Calculated properties

| compound | space group | functional | remark | highest zone-center phonon frequency [cm⁻¹] | experiment |
|---|---|---|---|---|---|
| GeSb$_2$Te$_4$ | Pbam | r²SCAN+rVV10 | without LO-TO splitting | 185 | GeSb2Te4 (alloy, R-3m): highest zone-centre phonon = 172.5 cm⁻¹ (film, Raman scattering at 633 nm) |
| Sr$_4$Ta$_2$O$_9$ | P6$_3$/m | DFT-r2SCAN | without LO-TO splitting | 815 | - |
| Ba$_2$IrO$_6$ | P6$_3$mc | DFT-r2SCAN | without LO-TO splitting | 747 | - |
| Cu(AsF6)2 | P-1 | r²SCAN+rVV10 | without LO-TO splitting | 772 | - |
| lisiguangite (BiCuPtS$_3$) | - | DFT-r2SCAN | without LO-TO splitting | 370 | - |
| YS$_2$ | P2$_1$/c | DFT-r2SCAN | without LO-TO splitting | 399 | - |
| FeBr$_2$·4H$_2$O | P2$_1$/c | r²SCAN+U+rVV10 | without LO-TO splitting | 3597 | - |
| Cu2HgSnTe2S2 | C2 | r²SCAN+rVV10 | without LO-TO splitting | 314 | - |
| LiAg$_3$O$_2$ | Ibam | DFT-r2SCAN | without LO-TO splitting | 471 | - |
| CsCOF$_3$ | P2$_1$/c | DFT-r2SCAN | without LO-TO splitting | 1591 | - |
| Ba$_2$HfOS$_3$ | Immm | DFT-r2SCAN | without LO-TO splitting | 358 | - |
| Sr$_6$Te$_3$Se$_2$S | C2/m | r²SCAN+rVV10 | without LO-TO splitting | 192 | - |
| Ba$_2$SrO$_3$ | Fddd | DFT-r2SCAN | without LO-TO splitting | 419 | - |
| ordered Mg$_{0.5}$Cd$_{0.5}$Se | Cm | r²SCAN+rVV10 | without LO-TO splitting | 297 | - |
| SbSCl | Pnma | r²SCAN+rVV10 | has imaginary modes; without LO-TO splitting | 328 | - |
| CrVW2O8 | Cmmm | r²SCAN+U | has imaginary modes; without LO-TO splitting | 819 | - |